DFT results

hexagonal AlB7P8 [P-6m2], at 2 GPa by PBE+D3(BJ) -> V/N 15.2 Å^3/atom
trigonal Zr2SSe3 [P-3m1] by GGA-PBE -> theoretical band gap E_g 0.00 eV
tetragonal Pb2RbCsCl6 [P4/mmm] by GGA-PBEsol -> ρ 3.984 g/cm^3, mean nearest-neighbour distance 3.031 Å, lattice constant a 5.601 Å, length of lattice vector c 11.23 Å, average of the 2 shortest interatomic distances from the Cl site 2.803 Å
cubic CdCl2 (cadmium chloride) [Fm-3m] by PBE0@PBE -> theoretical band gap E_g 3.55 eV; vs measured: CdCl2 (phase not stated): band gap 6.7 eV (35 K, approximate, onset of interband transition above exciton peak, reflectance)
paraelectric LiNbO3 [R-3c], +3% uniaxial strain along [1-100] by optB88-vdW (remark: doubtful) -> m_e* 0.58 mₑ
trigonal Cu6S4SeTe [P3m1] by GGA-PBEsol -> bulk modulus B 87 GPa
hexagonal WS3 (tungsten trisulfide) [P6/mmm] by GGA-PBE -> DOS within ~0.4 eV of E_F 0.516 states/eV per atom
orthorhombic Ni2LuLaO6 [Imm2], no spin by GGA-PBE -> V/N 11.1 Å^3/atom
cubic MoLiKCl6 [F-43m] by GGA-PBEsol -> formation energy per atom -1.29 eV/atom
Hf2TiVO8 [Pm], +2.25% biaxial strain in the (010) plane by GGA-PBEsol -> lattice constant a 6.315 Å, b-axis length 3.774 Å, length of lattice vector c 9.447 Å, ρ 4.308 g/cm^3, mean nearest-neighbour distance 1.887 Å, minimum distance from Hf to its nearest neighbors 1.929 Å
orthorhombic Hf2Si2CGe3 [Amm2] by PET-OMat-S (machine-learned potential) -> V/N 20.0 Å^3/atom
orthorhombic FeCsS2 [Immm], +0.5% uniaxial strain along [010] by r²SCAN -> net spin moment 0.00 μ_B/atom
tetragonal Sr2H2ClBr [P4mm] by GGA-PBEsol (remark: without LO-TO splitting) -> ω_max(Γ) 937 cm-1
rhombohedral SnMgSSe [R3m] by HSE06@PBE -> theoretical direct gap E_g,dir 1.107 eV
tetragonal NaBiTi2O6 (bismuth sodium titanate) [I-42m] by HSE -> theoretical direct gap E_g,dir 3.600 eV; vs measured: Bi0.5Na0.5TiO3 (rhombohedral perovskite, R3c): band gap 3.3 eV
21R-SiC [R3m], +3.6% biaxial strain in the (0001) plane by GGA-PBE -> m_e* 0.40 mₑ; vs measured: unstrained SiC (6H, P63mc): electron mass 0.61 m_e
Co4B3 [C2/c] by GGA-PBEsol -> DOS within ~0.4 eV of E_F 0.957 states/eV per atom
3R-calcium disilicide [R-3m] by MACE-MPA-0 (machine-learned potential) (remark: without LO-TO splitting) -> ω_max(Γ) 358 cm-1; vs measured: CaSi2 (layered Zintl phase, R-3m): highest zone-centre phonon 415 cm⁻¹ (powder, Raman spectroscopy)
tetragonal Ni3PtRu3Fe [P-4m2] by r²SCAN -> net spin moment 0.45 μ_B/atom
rhombohedral AgNb [R-3m] by r²SCAN -> theoretical band gap E_g 0.00 eV
orthorhombic PdPtFe2 [Pmm2], spins ferromagnetic by GGA-PBEsol -> V/N 13.3 Å^3/atom
orthorhombic IrRu3 [Imm2], -1.6% biaxial strain in the (100) plane by CHGNet 0.3.0 (machine-learned potential) -> V/N 13.9 Å^3/atom
monoclinic Ga3In3Sb2As4 [Pm] by GGA-PBEsol -> V/N 27.5 Å^3/atom
monoclinic Ge3Si [C2/m], -2% biaxial strain in the (001) plane by Tersoff (force field) -> V/N 21.3 Å^3/atom